Simulation summary

Formula & Space group & Case & Functional & Result & experiment \\
\hline
WReS4 & P-6m2 & - & r2SCAN+D3(BJ) & lowest Γ-point phonon frequency excluding acoustic modes (imaginary reported as negative) 27.44 cm⁻¹ & - \\
AgGeP & R3m & - & TASK & density of electronic states g(E) within roughly 0.2 eV on either side of the Fermi level 0.206 states/eV per atom; average Fermi velocity 4.736 10⁵ m/s & - \\
SnTiGe2Te2 & P4mm & - & r²SCAN & volume 22.8 Å³ per atom & - \\
Ni5Al2 & R-3m & - & SevenNet-0 (machine-learned potential) & volume 11.5 Å³ per atom & - \\
Ti2TaC3 & Immm & - & HSE06 & E_f -1.00 eV per atom & - \\
InGa3Te3S & P3m1 & - & TASK & theoretical E_g 1.38 eV & - \\
RbKCaO2 & I4mm & - & PBEsol & volume 24.3 Å³ per atom & - \\
SiSe2 & Ibam & at 6 GPa & rVV10 & volume 23.0 Å³ per atom & SiSe2 (Ibam) at ambient pressure: volume 28.28 Å³/atom (diffraction) \\
SiGeO4 & Pnc2 & - & PBEsol & E_f -2.20 eV per atom & - \\
Sr3CaSb8 & Cm & - & r²SCAN & E_f -0.78 eV per atom & - \\
SrLaCu2As2 & P-3m1 & - & PBEsol & lowest Γ-point phonon frequency excluding acoustic modes (imaginary reported as negative) 90.36 cm⁻¹; phonon-limited basal-plane resistivity at 300 K 38.36 uOhm cm; phonon-limited electrical resistivity ρ_c at 300 K 398.4 uOhm cm; electron-phonon interaction constant lambda 0.284; electron MFP at 300 K 5.804 nm & - \\
ZnIn2SnO6 & R-3 & - & SCAN+rVV10 & conduction-band effective mass 0.21 m₀ & - \\